DFT results

Compound	Space group	Case	Functional	Remark	Result	experiment
In2Rh4HfSi	P4/mmm	-2% biaxial strain in the (001) plane	HSEsol	-	density of states within about 0.2 eV of the Fermi level 0.295 states/eV per atom; mean in-plane stress, positive in tension -6.413 GPa	-
AlY4S3	I4/mmm	on the lattice of Y4InS3	HSEsol	-	density of states within about 0.2 eV of the Fermi level 0.221 states/eV per atom; shear modulus (Hill average) 51.16 GPa; Young's modulus (Hill average) 124.8 GPa; elastic constant C11 178.5 GPa; elastic constant C12 21.28 GPa; elastic constant C13 19.60 GPa	-
BaAg2GaSe4	I-42m	-	r2SCAN+SOC	-	density of states within about 0.2 eV of the Fermi level 0.380 states/eV per atom	-
OsTiSr2O6	Fm-3m	-	r2SCAN	-	density of states within about 0.2 eV of the Fermi level 0.516 states/eV per atom; shear modulus (Hill average) 98.55 GPa; Young's modulus (Hill average) 253.9 GPa; elastic constant C11 363.1 GPa; elastic constant C12 118.2 GPa; elastic constant C44 85.20 GPa	-
chromous sulfide (CrS)	P63/mmc	-	HSEsol	not the ground state	density of states within about 0.2 eV of the Fermi level 0.263 states/eV per atom; spin polarisation near the Fermi level 98.62 %; largest spin moment on one atom 3.772 μB	CrS (C2/c): ordered moment 3.4 μB (for Cr, 77 K)
Ni4PdPtRu2	Pmm2	+2% biaxial strain in the (010) plane, other dimensions held	PBEsol	-	density of states within about 0.2 eV of the Fermi level 1.829 states/eV per atom; energy relative to the unstrained cell 15.88 meV/atom; mean in-plane stress, positive in tension 9.952 GPa	-
CuCoY4S2	Amm2	+1.5% biaxial strain in the (001) plane	r2SCAN	-	density of states within about 0.2 eV of the Fermi level 0.625 states/eV per atom; energy relative to the unstrained cell 4.621 meV/atom; mean in-plane stress, positive in tension 2.369 GPa	-
NpP	P-6m2	-	LDA (VWN)	-	density of states within about 0.2 eV of the Fermi level 2.911 states/eV per atom; mean Fermi velocity 1.057 10⁵ m/s; spin polarisation near the Fermi level 89.10 %; largest spin moment on one atom 3.420 μB	NpP (Fm-3m): ordered moment 2.2 μB (for Np)
AlNiPdZr	P-6m2	-	LAK	-	density of states within about 0.2 eV of the Fermi level 0.621 states/eV per atom	-
Zn3N2	Fmmm	-3.6% uniaxial strain along [001]	PBEsol	doubtful: it relaxed to a cell whose proportions differ from the given one's by over 8%	density of states within about 0.2 eV of the Fermi level 0.068 states/eV per atom; energy relative to the unstrained cell 13.95 meV/atom; uniaxial stress, positive in tension -11.02 GPa	-
In2ZnNb3	P4/mmm	at 6 GPa	PBEsol	doubtful	density of states within about 0.2 eV of the Fermi level 0.408 states/eV per atom	-
Ir6MoNb	P-6m2	+0.8% uniaxial strain along [1-100]	LDA	doubtful: the average over energy may be far from the value at the Fermi level itself, and can even change the other way	density of states within about 0.2 eV of the Fermi level 0.497 states/eV per atom	-
TiMoMgC	P63mc	on the lattice of TiMoInC	mTASK	-	density of states within about 0.2 eV of the Fermi level 0.608 states/eV per atom	-
fcc hafnium metal	-	-	BEEF-vdW	-	density of states within about 0.2 eV of the Fermi level 1.487 states/eV per atom; mean Fermi velocity 4.438 10⁵ m/s; energy relative to the R-3m structure 39.06 meV/atom	-
AuPt2Ni2Sc	Imm2	+2.4% biaxial strain in the (001) plane	AM05	-	density of states within about 0.2 eV of the Fermi level 0.891 states/eV per atom	-
InSbSTe2	Imm2	-	OFR2	-	density of states within about 0.2 eV of the Fermi level 0.479 states/eV per atom	-
ZrY4N5	I4/m	-	HSE06	-	density of states within about 0.2 eV of the Fermi level 0.124 states/eV per atom	-
NiPt2Pd3Fe2	Amm2	-	r2SCAN	-	density of states within about 0.2 eV of the Fermi level 0.799 states/eV per atom; spin polarisation near the Fermi level -53.52 %; largest spin moment on one atom 3.208 μB	-
InCoTiHf	P4mm	+2% uniaxial strain along [110]	PBEsol	-	density of states within about 0.2 eV of the Fermi level 1.199 states/eV per atom; mean Fermi velocity 2.131 10⁵ m/s; largest spin moment on one atom 0.000 μB; energy relative to the unstrained cell 0.423 meV/atom; uniaxial stress, positive in tension 1.036 GPa	-
BiAgSr2	P4/mmm	started as P4/mmm (form 1)	rSCAN	-	density of states within about 0.2 eV of the Fermi level 0.496 states/eV per atom; mean Fermi velocity 6.702 10⁵ m/s	-
In2CaSb	P4/mmm	at 1.5 GPa	HISS	-	density of states within about 0.2 eV of the Fermi level 0.393 states/eV per atom; mean Fermi velocity 7.984 10⁵ m/s	-
Hf2VRu	P4/mmm	-	LDA	not the ground state	density of states within about 0.2 eV of the Fermi level 1.414 states/eV per atom; mean Fermi velocity 3.208 10⁵ m/s; largest spin moment on one atom 0.000 μB	-
Ga2Zn3Ni3	Pmmm	-	LDA	-	density of states within about 0.2 eV of the Fermi level 0.445 states/eV per atom	-
Nb2Fe3Ni	R-3m	spins parallel	PBEsol+SOC	-	density of states within about 0.2 eV of the Fermi level 0.996 states/eV per atom; largest spin moment on one atom 1.142 μB; largest orbital moment on one atom, in size 0.035 μB	-
MnKAs	P4/nmm	-	TASK	not the ground state	density of states within about 0.2 eV of the Fermi level 0.512 states/eV per atom; spin polarisation near the Fermi level -28.03 %; largest spin moment on one atom 3.831 μB	ordered moment 4.03 μB (powder, for Mn, 14 K, neutron diffraction)
W4TiTa	C2/m	+1.6% uniaxial strain along [010], other dimensions held	r2SCAN	-	density of states within about 0.2 eV of the Fermi level 0.694 states/eV per atom; energy relative to the unstrained cell 5.100 meV/atom; uniaxial stress, positive in tension 6.300 GPa	-
Sc2CoO	R-3m	-1% uniaxial strain along [0001]	LDA	-	density of states within about 0.2 eV of the Fermi level 0.682 states/eV per atom; mean Fermi velocity 3.155 10⁵ m/s	-
Rh5Zr	Cmmm	-	PBEsol	-	density of states within about 0.2 eV of the Fermi level 1.139 states/eV per atom	-
β-niobium hemicarbide	-	-	LDA	-	density of states within about 0.2 eV of the Fermi level 0.451 states/eV per atom	-
CeV2	P6/mmm	-	AM05	-	density of states within about 0.2 eV of the Fermi level 1.810 states/eV per atom; mean Fermi velocity 2.290 10⁵ m/s	-
Y3Ru2Zn4	C2/m	+2% biaxial strain in the (001) plane	r2SCAN	-	density of states within about 0.2 eV of the Fermi level 0.610 states/eV per atom; energy relative to the unstrained cell 5.614 meV/atom; mean in-plane stress, positive in tension 2.294 GPa	-
URuSn5	P4/mmm	-	r2SCAN	-	density of states within about 0.2 eV of the Fermi level 0.666 states/eV per atom; spin polarisation near the Fermi level 43.80 %; largest spin moment on one atom 2.485 μB	-